Computed values

When Zn substituting for Au in MnPd9Au2 (P4/mmm) (1 in 4) is calculated with HSE06 (remark: doubtful), the net spin magnetic moment per cell is 13.74 Bohr magnetons. We ran r²SCAN on LaPdGa (P-62m) and found that its atomic volume is 22 Å^3/atom. We ran PBEsol on a neutral palladium-on-yttrium antisite (site 1 of 2) in monoclinic InPd2RhSn2Y3 (Cm) (27 atoms/cell) and found that its density of states N(E) averaged over approximately E_F ± 0.4 eV is 0.559 states/eV per atom. When monoclinic Ga4In8P7Sb5 (C2) is calculated with r²SCAN+rVV10, the m_e* is 0.05 mₑ. We ran LDA on monoclinic barium orthosilicate (P2_1/m) and found that its atomic volume is 16 Å^3/atom. Experimentally, Ba2SiO4 (Pnma) has a volume of 15.84 Å³/atom (diffraction). When the hexagonal CaGe2LaNi4(11-20) surface (P-6m2) (4.1 Å slab) is calculated with r²SCAN, the work function is 3.6 eV. When the monoclinic As2SSc6(010) surface (C2/m) (7.4 Å slab) is calculated with BEEF-vdW, the work function is 3.4 eV. We ran GFN1-xTB (tight binding) on monoclinic Pb6SSe3Te2 (C2/m) and found that its arithmetic mean of the Voigt and Reuss shear moduli is 45.27 GPa, its Young's modulus E in the Hill approximation is 117.2 GPa and its Voigt-Reuss-Hill Poisson ratio ν_VRH is 0.294. We ran optB88-vdW on a neutral iridium-on-tungsten antisite in tetragonal CoIrW2 (P4/mmm) (32-site supercell, all Δμ = 0 relative to the elemental phases) (remark: doubtful: it includes the strain energy of another functional's geometry) and found that its formation energy is -0.2 eV. We ran TM on a substitutional mercury impurity at the gallium site in hexagonal AlGaPt2Zr2 (P-6m2) (sublattice concentration 1/6) and found that its density of states N(E) averaged over approximately E_F ± 0.4 eV is 0.646 states/eV per atom. We ran r²SCAN+SOC on a substitutional titanium impurity at the niobium site in tetragonal GeNb2 (I4/mcm) (sublattice concentration 1/16) and found that its substitution energy is -0.4 eV. When Ba2Fe2OSe2F2 (I4/mmm) is calculated with r²SCAN, the lattice parameter a is 4.173 Å and the c-axis length is 19.73 Å. In experiments on it, a = 4.195, c = 19.522 Å (293 K, diffraction). When the (010) surface of In3Al2As4Sb (Imm2) (8.5 Å film) is calculated with HSE06, the computed E_g (direct) is 1.379 eV. We ran SevenNet-l3i5 (machine-learned potential) on SnNi2Se2S (C2/m) and found that its bulk modulus is 45 GPa. We ran r²SCAN on a substitutional niobium impurity at the molybdenum site in cubic Ba2CrMoO6 (Fm-3m) (sublattice concentration 1/4) (remark: doubtful) and found that its density of states N(E) averaged over approximately E_F ± 0.4 eV is 0.214 states/eV per atom, its DOS spin polarization near E_F is -99.15 %, its net spin magnetic moment per cell is 9 Bohr magnetons and its max. atomic spin moment m_s is 2.422 Bohr magnetons. When the trigonal As2Ga3InN2(11-20) surface (P3m1) (7.2 Å slab) is calculated with TM, the VBM depth below vacuum is 4.9 eV. When the orthorhombic As2BaCaCd(100) surface (Cmc2_1) (4.4 Å slab) is calculated with TM (remark: doubtful: it includes the strain energy of another functional's geometry), the surface formation energy is 0.9 J m-2. When a neutral interstitial oxygen atom in tetragonal Co8Pt (I4/mmm) (Co-rich environment, 27 atoms per supercell) is calculated with r²SCAN+rVV10 (remark: doubtful: it includes the strain energy of another functional's geometry), the formation energy is -0.7 eV. We ran r²SCAN+rVV10 on a substitutional aluminum impurity at the vanadium site (site 1 of 2) in orthorhombic S8TaV2W (Pmm2) (sublattice concentration 1/4) (remark: doubtful) and found that its net spin magnetic moment per cell is 3.279 Bohr magnetons. We ran HSE06 on quadruple perovskite Al4Mn3O12Y (remark: not the ground state) and found that its lattice parameter a is 7.155 Å, its ρ_calc is 5.019 g/cc, its average nearest-neighbor distance ⟨d_NN⟩ is 1.929 Å and its mean nearest-neighbour (NN) distance of aluminum for a coordination number of 6 is 1.896 Å. We ran HSE06 on a 2D sheet of silver tetrachloroaurate and found that its lattice parameter a is 4.363 Å, its b is 13.21 Å and its height difference Δz between the highest and lowest atoms is 2.877 Å. We ran r²SCAN-L on the rhombohedral Cl4HNa5(11-20) surface (R-3m) (7.8 Å slab) (remark: doubtful: it includes the strain energy of another functional's geometry) and found that its surface formation energy is 0.4 J m-2. When a substitutional niobium impurity at the molybdenum site (site 1 of 3) in monoclinic Mo3N7TaW3 (Cm) (sublattice concentration 1/9) is calculated with MACE-MPA-0 (machine-learned potential), the substitution energy is -1.1 eV. We ran WC on a substitutional oxygen impurity at the sulfur site (6-fold site) in orthorhombic barium hafnium sulfide (Cmmm) (sublattice concentration 1/18) and found that its computed largest energy gap near the Fermi level is 1.023 eV and its computed electronic gap between occupied and empty levels is 1.023 eV.